- CaMg3H4N4 (P2): DFT (PBEsol) energy of formation -0.67 eV per atom
- TaRh4Al5 (P4/mmm): mBEEF density of states within about 0.2 eV of the Fermi level 0.296 states/eV per atom
- delta′-NbN: r²SCAN+rVV10 density of states within about 0.4 eV of the Fermi level 0.205 states/eV per atom
- Cd2HgS2Te (Imm2): revTPSS calculated band gap 0.22 eV
- W3Rh5 (Amm2), at 6 GPa: PET-OMat-S (machine-learned potential) lowest optical phonon at the zone centre (negative if imaginary) 99.24 cm⁻¹
- Hf3Pd2Zn (P4mm): DFT (PBEsol) bulk modulus 147 GPa
- MgCd2Se2Te (Imm2): DFT (PBEsol) calculated band gap 0.95 eV
- cubic YOH (F-43m): HSE06 hybrid DFT calculated band gap 4.98 eV [measured: YOH (fcc): optical gap = 3.6 eV (film, direct allowed transitions, approximate value)]
- zircon-type GdVO4: HSE06 hybrid DFT energy of formation -3.12 eV per atom
- SnO2 (P21): r2SCAN meta-GGA volume 22.2 Å³ per atom [measured: SnO2 (P42/mnm): volume = 11.97 Å³/atom (diffraction)]
- CsBrF6 (R-3m): HSE06 hybrid DFT calculated smallest direct gap 5.351 eV
- L11 PtPd: EAM (force field) lowest optical phonon at the zone centre (negative if imaginary) 82.78 cm⁻¹
- Ag2In2Sb (P-3m1): r²SCAN+rVV10 density of states within about 0.2 eV of the Fermi level 0.435 states/eV per atom
- RbYS2 (R3m): DFT (PBEsol) volume 26.6 Å³ per atom [measured: RbYS2 (R-3m): volume = 26.95 Å³/atom (302 K, diffraction)]
- HfGaAl (Pmma): PET-MAD-S 1.6 (machine-learned potential) volume 17.2 Å³ per atom
- Y2Pd2PBiO2 (P4mm): optB88-vdW density of states within about 0.2 eV of the Fermi level 0.745 states/eV per atom
- AuSiAs (R3m), under uniaxial strain of +3% in the [11-20] direction, other dimensions fixed: r2SCAN meta-GGA (remark: without LO-TO splitting) top optical phonon 475 cm⁻¹
- TaS2 (R-3m): DFT-LDA volume 18.5 Å³ per atom [measured: TaS2 (Fmm2): volume = 35.06 Å³/atom (diffraction)]
- Mg6Hf2ZrIn3 (C2/m), at 6 GPa: r2SCAN meta-GGA volume 19.7 Å³ per atom
- TaNbCN (R3m): r2SCAN meta-GGA volume 11.0 Å³ per atom
- ScSnSbTe4 (R3m), -2% [0001] uniaxial strain: HSEsol calculated smallest direct gap 0.618 eV
- TiGe3C4 (P3m1): RPA@r²SCAN energy of formation 0.22 eV per atom
- Rh5Sn (R32): DFT (PBEsol) volume 14.4 Å³ per atom
- VMo2 (C2/m): DFT (PBEsol) density of states within about 0.2 eV of the Fermi level 0.557 states/eV per atom, shear modulus (Hill average) 106.0 GPa, Young's modulus (Hill average) 279.2 GPa, Poisson's ratio (Hill average) 0.318, longitudinal speed of sound in a polycrystal 6.539 km/s, transverse speed of sound in a polycrystal 3.380 km/s